Calculated properties

HSE06 predicts that BiO2 (bismuth tetroxide) [I41/amd, No. 141] has a density of states within about 0.2 eV of the Fermi level of 0.163 states/eV per atom.

MS-B86bl predicts that V2Rh3Pt [Cmmm, No. 65] (sheared by +3% between the [010] and [001] axes) has a density of states within about 0.2 eV of the Fermi level of 0.922 states/eV per atom.

r2SCAN+rVV10 predicts that GeSbTe3 [P21/m] (+2.25% shear strain between [010] and [100]) (remark: doubtful) has a density of states within about 0.2 eV of the Fermi level of 0.526 states/eV per atom.

rev-vdW-DF2 gives C2GeSi [R3m, No. 160] (at 2 gigapascals) a density of states within about 0.2 eV of the Fermi level of 0.246 states/eV per atom.

r2SCAN predicts that YScIn6 [P4/mmm, No. 123] has a density of states within about 0.2 eV of the Fermi level of 0.429 states/eV per atom.

WC gives TiRuIr2Si5 [P3m1, No. 156] (cell parameters taken from TiRuNi2Si5) a density of states within about 0.2 eV of the Fermi level of 0.499 states/eV per atom.

r2SCAN gives LaIrSiP [P4/nmm, No. 129] a density of states within about 0.2 eV of the Fermi level of 0.329 states/eV per atom, a shear modulus (Hill average) of 68.62 GPa, a Young's modulus (Hill average) of 171.7 GPa, an elastic constant C11 of 237.9 GPa, an elastic constant C12 of 109.1 GPa and an elastic constant C13 of 46.56 GPa.

PBEsol gives MnFeCo3Ni3 [P4mm, No. 99] (ε_biax = +2.4% in the (001) plane) a density of states within about 0.2 eV of the Fermi level of 1.157 states/eV per atom, a spin polarisation near the Fermi level of -4.80 %, a largest spin moment on one atom of 2.662 μB, an energy relative to the unstrained cell of 8.474 meV/atom and a mean in-plane stress, positive in tension of 5.420 GPa.

PBEsol predicts that ZrTa3C4 [C2/m] (+1.6% uniaxial strain along [100]) has a density of states within about 0.2 eV of the Fermi level of 0.296 states/eV per atom, an energy relative to the unstrained cell of 3.984 meV/atom and a uniaxial stress, positive in tension of 7.197 GPa.

LDA gives FeS [P-6m2] (remark: not the ground state) a density of states within about 0.2 eV of the Fermi level of 1.005 states/eV per atom, a mean Fermi velocity of 2.312 10⁵ m/s, a spin polarisation near the Fermi level of -51.78 % and a largest spin moment on one atom of 1.669 μB. Measurements on FeS (P-62c) find an ordered moment of 3.21 μB (for Fe).

PBEsol gives RuNi3Ag3Al [R3m, No. 160] a density of states within about 0.2 eV of the Fermi level of 0.839 states/eV per atom, a spin polarisation near the Fermi level of -18.10 % and a largest spin moment on one atom of 1.002 μB.

vdW-DF predicts that TiMnSe4 [P2/m, No. 10] has a density of states within about 0.2 eV of the Fermi level of 0.361 states/eV per atom, a spin polarisation near the Fermi level of -18.18 % and a largest spin moment on one atom of 2.775 μB.

WC gives SrAg6Si2 [P4/mmm, No. 123] a density of states within about 0.2 eV of the Fermi level of 0.303 states/eV per atom.

r2SCAN predicts that Mn2MoN [R-3m, No. 166] (remark: not the ground state) has a density of states within about 0.2 eV of the Fermi level of 0.616 states/eV per atom, a mean Fermi velocity of 3.434 10⁵ m/s, a spin polarisation near the Fermi level of -5.85 % and a largest spin moment on one atom of 2.521 μB.

r2SCAN gives V6OsCo [Pm-3, No. 200] a density of states within about 0.2 eV of the Fermi level of 0.755 states/eV per atom.

PBEsol predicts that La2NiZn3 [Pmm2] has a density of states within about 0.2 eV of the Fermi level of 0.824 states/eV per atom.

SG4 gives BaGe2 (barium digermanide) [P-3m1, No. 164] a density of states within about 0.2 eV of the Fermi level of 0.186 states/eV per atom and a mean Fermi velocity of 4.539 10⁵ m/s.

r2SCAN gives ScS4 [P4/mcc, No. 124] (remark: doubtful) a density of states within about 0.2 eV of the Fermi level of 0.275 states/eV per atom.

r2SCAN+D3(BJ) predicts that Ti8Rh [I4/mmm, No. 139] has a density of states within about 0.2 eV of the Fermi level of 1.636 states/eV per atom.

r2SCAN+rVV10 gives CoNiCl6 [P-31m] (+1% uniaxial strain along [0001]) (remark: doubtful: the average over energy may be far from the value at the Fermi level itself, and can even change the other way) a density of states within about 0.2 eV of the Fermi level of 0.468 states/eV per atom.

HSE06 gives SrMgZn2Ga2 [P-3m1, No. 164] a density of states within about 0.2 eV of the Fermi level of 0.281 states/eV per atom.

HSE06 gives Cd2ZnTe3 [Immm, No. 71] a density of states within about 0.2 eV of the Fermi level of 0.333 states/eV per atom.

PBEsol predicts that ScFe2Ga4 [I4/mmm] (at 2 GPa) has a density of states within about 0.2 eV of the Fermi level of 0.606 states/eV per atom, a spin polarisation near the Fermi level of -8.18 %, a largest spin moment on one atom of 1.715 μB, a magnetocrystalline anisotropy (positive for an easy axis) of -0.089 meV/atom, a magnetocrystalline anisotropy per volume (positive for an easy axis) of -1.026 MJ/m³ and an orbital moment of the most magnetic element of 0.043 μB.

PBEsol predicts that Ba2Cu2PAs [P-6m2, No. 187] has a density of states within about 0.2 eV of the Fermi level of 0.161 states/eV per atom.